Computed values

NbW₄ (space group I4/m, No. 87) by HSE06 -> volume 16.1 Å³/atom
chalcopyrite CuTlTe₂, biaxially strained by -1% in the (001) plane by r2SCAN+SOC -> volume 31.1 Å³/atom
CuNiGe3O8 (space group Cm) by r2SCAN+rVV10 -> volume 10.1 Å³/atom
GdSnN (space group P4/nmm, No. 129) by MACE-MPA-0 (machine-learned potential) -> volume 22.3 Å³/atom
Ta5Mo (space group P-3m1) by HSEsol+SOC -> volume 17.2 Å³/atom
HfVTi₂N₄ (space group Pmm2, No. 25) by r²SCAN -> volume 9.8 Å³/atom
ZrNi₂Si₂ (space group I4/mmm, No. 139), biaxially strained by -1.2% in the (001) plane by PBEsol -> volume 13.3 Å³/atom [observed: unstrained ZrNi2Si2 (I4/mmm): volume = 13.61 Å³/atom (diffraction)]
BaSrPd₂Ga₂ (space group P-3m1, No. 164) by HSE06 -> volume 26.3 Å³/atom
CoWP2 (space group P63/mmc) by SOGGA -> volume 12.7 Å³/atom
BC8 silicon, under 1.5 GPa pressure by B3PW91 -> volume 18.0 Å³/atom [observed: Si (Ia-3) at ambient pressure: volume = 18.26 Å³/atom (diffraction)]
SrPb₅Te₆ (space group C2/m, No. 12), biaxially strained by +3% in the (010) plane by PET-MAD-S 1.6 (machine-learned potential) -> volume 36.8 Å³/atom
MgZnO2 (space group P-4m2), -2% biaxial strain in the (001) plane by PBEsol -> volume 11.7 Å³/atom
TiAu₄Al₃ (space group P4/mmm, No. 123) by r²SCAN -> volume 16.3 Å³/atom
Mg₃ZnO₂S₂ (space group C2, No. 5) by SevenNet-l3i5+D3(BJ) (machine-learned potential) -> volume 16.0 Å³/atom
AgCuZnSiTe₄ (space group I-4, No. 82) by LDA -> volume 26.8 Å³/atom
Ti6O (space group Cmmm) by WC -> volume 14.6 Å³/atom [observed: Ti6O (P-31m): volume = 15.43 Å³/atom (diffraction)]
SnSi2 (space group Imma) by GFN1-xTB (tight binding) -> volume 24.7 Å³/atom
Ti₅Nb₃ (space group P4/mmm, No. 123) by r²SCAN -> volume 17.4 Å³/atom
Cd₃Sn₂S₃Se₂ (space group R3m, No. 160), under 2 GPa pressure by PET-OMAD-S (machine-learned potential) -> volume 21.6 Å³/atom
ErHAt₂ (space group P6₃/mmc, No. 194) by rVV10 -> volume 28.5 Å³/atom
SiO₂ (silica) (space group P6₃22, No. 182), [0001] axis strained uniaxially by +0.8% by AM05 -> volume 15.3 Å³/atom [observed: unstrained SiO2 (P3121): volume = 12.58 Å³/atom (diffraction)]
Be₃CdSe₂Te₂ (space group C2, No. 5) by r²SCAN -> volume 22.4 Å³/atom
AuCu (space group C2/m) by EAM (force field) -> volume 14.4 Å³/atom [observed: AuCu (P4/mmm): volume = 14.39 Å³/atom (diffraction)]
In₂GaF₅ (space group I4mm, No. 107), [110] axis strained uniaxially by -1% by rVV10 -> volume 19.9 Å³/atom
TiTe₃ (titanium tritelluride) (space group P2₁/m, No. 11) by rVV10 -> volume 28.4 Å³/atom
Ga3Al3TeSe2S3 (space group P31m) by LDA -> volume 23.3 Å³/atom
HfRu₂Ga (space group Immm, No. 71) by r²SCAN -> volume 15.1 Å³/atom
SrRuO3 (space group I4/mcm), +0.5% biaxial strain in the (110) plane by r²SCAN -> volume 12.2 Å³/atom [observed: unstrained SrRuO3 (Pnma): volume = 12.08 Å³/atom (diffraction)]
HfPtZn₄ (space group P6/mmm, No. 191) by r²SCAN -> volume 15.1 Å³/atom
K₂PbHfTe₄ (space group P2/m, No. 10) by PET-OMAD-S (machine-learned potential) -> volume 34.0 Å³/atom
Pt3Ni2Au (space group P4/mmm), at 2.5 GPa by r²SCAN (remark: doubtful) -> volume 14.1 Å³/atom
NiCu2Sn4 (space group C2/m), +2% uniaxial strain along [001] by PBEsol -> volume 18.7 Å³/atom